Computed values

zinc-blende CuO by HSE06 hybrid DFT (remark: without LO-TO splitting) => maximum zone-center phonon frequency (no LO-TO splitting) 245 cm-1 [measured: CuO (monoclinic (tenorite), C2/c): highest zone-centre phonon 625 cm⁻¹ (powder, 300 K, Raman spectroscopy)]
YZn5 in P6/mmm by HSE06 hybrid DFT => theoretical VBM–CBM gap 0.00 eV
rhombohedral GeSe in R3m by DFT (PBEsol) (remark: doubtful: differences from other cells or methods may come from unequal k-meshes, smearings or other settings) => linear CTE α_avg (300 K) 14.58 ppm/K, overall Grueneisen parameter (T = 300 K) 1.094
CoSnO2 in P6_3/mmc by HSE06 hybrid DFT => density of states N(E) averaged over approximately E_F ± 0.2 eV 0.092 states/eV per atom
ZrTi2AlB in P4/mmm by DFT (PBEsol) => theoretical VBM–CBM gap 0.00 eV
K3Sr3P2Sb in P-62m by DFT (PBEsol) => mean atomic volume 31.9 Å³ per atom
CoSi in Immm, +1.12% shear deformation between [010] and [001] by MACE-MPA-0 (machine-learned potential) => E_strain 0.525 meV/atom, shear stress component 1.332 GPa
ZrAl3 in R-3m by PET-OMAD-S (machine-learned potential) => Hill shear modulus 58.39 GPa, E_VRH 145.5 GPa, elastic stiffness constant C11 180.5 GPa, elastic stiffness constant C12 57.24 GPa, elastic stiffness constant C13 48.83 GPa, elastic stiffness constant C33 188.1 GPa [measured: ZrAl3 (tetragonal, I4/mmm): Young's modulus 196 GPa]
TiSn3C4 in R3m by PET-OMat-S (machine-learned potential) => minimum optical phonon frequency ω_min at the Γ point (imaginary modes negative) 68.69 cm-1
Lu2AsTe in R3m by DFT (PBEsol) (remark: without LO-TO splitting) => maximum zone-center phonon frequency (no LO-TO splitting) 207 cm-1
W2Ti2S7Se in P3m1, +3% biaxial (0001) strain at constant perpendicular cell length by HSE06+D3(BJ) => theoretical VBM–CBM gap 0.00 eV
ordered Ga0.25Al0.75N in P3m1, +0.75% uniaxial deformation along [0001] by HSE06 hybrid DFT => theoretical VBM–CBM gap 4.64 eV [measured: Ga0.25Al0.75N (alloy, wurtzite, P63mc): band gap 5.25 eV (film, 300 K, deep-UV photoluminescence)]
AlB2PAs2 in Imm2, at 10 GPa by TASK => theoretical minimum vertical band gap 1.860 eV
TiTa2Al4 in I4/mmm by DFT (PBEsol) (remark: doubtful) => 300 K lattice-scattering resistivity in the basal plane 56.53 μΩ·cm, phonon-induced electrical resistivity in the c direction at 300 K 42.39 μΩ·cm, e-ph coupling constant 0.166, electron mean free path (EMFP) at 300 K 9.453 nm
TiSnTe4 in P3m1 by vdW-DF3-opt1 => ΔH_f -0.36 eV atom⁻¹
Sc3Ir2Cu in P4/mmm by HISS (remark: without LO-TO splitting) => maximum zone-center phonon frequency (no LO-TO splitting) 352 cm-1